Computed values

Formula & Symmetry & Case & Method & Result & expt. \\
\hline
Ru4Pt2NiAl7 & P4mm & - & r2SCAN meta-GGA & lattice constant a 3.020 Å; unit-cell parameter c 20.46 Å; density ρ 9.273 g/cm^3; mean nearest-neighbour (NN) spacing 2.552 Å; shortest Pt–neighbor distance in the first coordination shell 2.613 Å; longest Pt–X distance (X = first-shell neighbor) 3.020 Å & - \\
CdCl2-type CdBr2 & - & - & PBE+D3(BJ) & lattice constant a 3.994 Å; unit-cell parameter c 18.89 Å; density ρ 5.197 g/cm^3; mean nearest-neighbour (NN) spacing 2.793 Å & a = 3.95 Å, density 5192 kg/m³ (298 K) \\
NaSbV2O6 & P4mm & - & PBE+U & lattice constant a 5.339 Å; unit-cell parameter c 4.824 Å & - \\
TaWMo2P4 & Amm2 & - & r2SCAN meta-GGA & lattice constant a 3.247 Å; lattice parameter b 6.434 Å; unit-cell parameter c 11.32 Å; density ρ 9.561 g/cm^3; mean nearest-neighbour (NN) spacing 2.461 Å & - \\
EuGe2 & P6/mmm & - & DFT-LDA & lattice constant a 4.281 Å; unit-cell parameter c 4.024 Å; density ρ 7.727 g/cm^3; mean nearest-neighbour (NN) spacing 2.710 Å & EuGe2 (hexagonal, EuGe2 type, P-3m1): density 6.67 g/cm³ (pycnometry) \\
ZrTi2MoSi8 & C222 & - & DFT (PBE) & lattice constant a 8.370 Å; lattice parameter b 8.673 Å; unit-cell parameter c 4.842 Å; density ρ 4.796 g/cm^3; mean nearest-neighbour (NN) spacing 2.553 Å; shortest Zr–neighbor distance in the first coordination shell 2.657 Å & - \\
InScN2 & P3m1 & at a pressure of 6 GPa & DFT (PBE) & lattice constant a 3.531 Å; unit-cell parameter c 5.425 Å; density ρ 5.324 g/cm^3; mean nearest-neighbour (NN) spacing 2.104 Å; mean bond length between the Sc site and its 4 nearest neighbours 2.096 Å & - \\
Pt2GeSi & Pmn21 & - & DFT (PBEsol) & lattice constant a 3.626 Å; lattice parameter b 5.707 Å; unit-cell parameter c 6.015 Å; density ρ 13.10 g/cm^3; mean nearest-neighbour (NN) spacing 2.461 Å; shortest Pt–neighbor distance in the first coordination shell 2.424 Å & - \\
Ga2Se2Te & R-3m & - & PBE+D3(BJ) & lattice constant a 3.781 Å; unit-cell parameter c 28.01 Å; density ρ 6.104 g/cm^3; mean nearest-neighbour (NN) spacing 2.600 Å & - \\
Li3Co4O4F3 & I4/mmm & -1% biaxial strain in the (001) plane & DFT (PBE) & lattice constant a 2.931 Å; unit-cell parameter c 29.66 Å; density ρ 4.921 g/cm^3; mean nearest-neighbour (NN) spacing 2.050 Å; shortest Co–neighbor distance in the first coordination shell 2.084 Å; longest Co–X distance (X = first-shell neighbor) 2.314 Å & - \\
Zr2SeTe3 & P3m1 & at a pressure of 6 GPa & PBE+D3(BJ) & lattice constant a 3.671 Å; unit-cell parameter c 12.79 Å; density ρ 7.164 g/cm^3; mean nearest-neighbour (NN) spacing 2.784 Å; mean bond length between the Zr site and its 6 nearest neighbours 2.804 Å & - \\
Sr2H3I & P-3m1 & +2% [1-100] uniaxial strain & DFT (PBE) & lattice constant a 4.304 Å; unit-cell parameter c 7.699 Å; density ρ 4.162 g/cm^3; mean nearest-neighbour (NN) spacing 2.675 Å; shortest Sr–neighbor distance in the first coordination shell 2.467 Å; longest Sr–X distance (X = first-shell neighbor) 2.499 Å & unstrained Sr2H3I (P-3m1): a = 4.26, c = 7.749 Å \\
W3MoSi8 & C2/m & at a pressure of 4 GPa & DFT (PBEsol) & lattice constant a 12.33 Å; lattice parameter b 3.183 Å; unit-cell parameter c 8.415 Å; density ρ 9.166 g/cm^3; mean nearest-neighbour (NN) spacing 2.584 Å; shortest W–neighbor distance in the first coordination shell 2.595 Å & - \\
WMo3Te8 & P-6m2 & - & rVV10 & lattice constant a 3.598 Å; unit-cell parameter c 28.47 Å; density ρ 7.765 g/cm^3; mean nearest-neighbour (NN) spacing 2.766 Å; shortest Te–neighbor distance in the first coordination shell 2.765 Å; longest Te–X distance (X = first-shell neighbor) 2.769 Å & - \\
Hf2N2ClBr & - & sheet & DFT (PBE) & lattice constant a 3.620 Å; mean nearest-neighbour (NN) spacing 2.365 Å; vertical height h between the lowest and highest atoms 6.408 Å & - \\
SnGe7 & P3m1 & +3% biaxial strain in the (0001) plane & DFT (PBEsol) & lattice constant a 4.209 Å; unit-cell parameter c 13.25 Å; density ρ 5.121 g/cm^3; mean nearest-neighbour (NN) spacing 2.496 Å; shortest Ge–neighbor distance in the first coordination shell 2.449 Å; longest Ge–X distance (X = first-shell neighbor) 2.665 Å & - \\